CsBe2F5 (P4132): calculated and measured properties

### Volume
| source | value | notes |
|---|---|---|
| expt. | 15.62 Å³/atom | diffraction |
| r2SCAN0 | 15.18 Å³/atom | calculated |
| r2SCAN meta-GGA | 15.37 Å³/atom | calculated |